When LiBiOSe in P4/nmm is calculated with SevenNet-l3i5+D3(BJ) (machine-learned potential), the mean atomic volume is 17.4 A^3/atom.
When Al2VAsO8 in F-43m is calculated with r²SCAN, the hole effective mass m_h* harmonically averaged over directions is 1.597 m0, the maximum phonon frequency at Γ (simulation cell) is 1016 cm⁻¹ and the AlVO₄–AlAsO₄ mixing energy (Fd3̄m endmembers as reference) is 1.765 meV atom⁻¹.
When Zr₃CN₂ in P3̄m1 is calculated with r²SCAN, the electronic density of states near the Fermi level (within about 0.2 eV) is 0.294 states/eV per atom, the Drude ħω_p (rms average over x, y and z) is 7.136 eV, the Drude ħω_p (ab-plane component) is 7.213 eV, the free-carrier plasma energy in the c direction is 6.978 eV, the product of resistivity and electron mean free path, averaged over directions is 8.933 10⁻¹⁶ Ω m² and the product of resistivity and electron mean free path in the ab plane is 8.786 10⁻¹⁶ Ω m².
We ran HSE06 on InB₃AsSb₃ in P3m1 and found that its electronic density of states near the Fermi level (within about 0.2 eV) is 0.194 states/eV per atom.
When Zn₂PN₃ in Cmc2₁ ((010) in-plane biaxial strain of -1%) is calculated with r²SCAN (remark: without LO-TO splitting), the ω_max(Γ) is 1004 cm⁻¹.
We ran PBEsol on sodium lithium zinc sulfide (NaLiZnS₂) in P3m1 and found that its calculated energy gap is 1.84 eV. Experimentally, NaLiZnS2 (alloy, P-3m1) has a band gap of 3.41 eV (UV-Vis transmission).
When L10 VPt ((100) in-plane biaxial strain of +3%) is calculated with vdW-DF2, the wavenumber of the lowest-lying optical phonon at the Brillouin zone centre (negative if imaginary) is 107.6 cm⁻¹.
We ran HSE06 on the Y-Ir-Cu compound Y₂Ir₂Cu in Immm (-1.5% uniaxial strain parallel to [010]) and found that its calculated energy gap is 0.00 eV.
When the V-Cu compound V₂Cu in Fmmm is calculated with HSE06, the heat of formation is 0.02 eV atom⁻¹.
When lanthanum gold oxide (LaAuO₃) in Ama2 is calculated with PBEsol, the static dielectric constant κ is 14.1.
We ran AM05 on scandium copper selenide (ScCuSe₂) in Pnma and found that its calculated direct gap E_g,dir is 0.997 eV.
We ran HSE06 on the Co-Tl-Al compound Co₃TlAl₂ in P4/mmm and found that its calculated energy gap is 0.00 eV.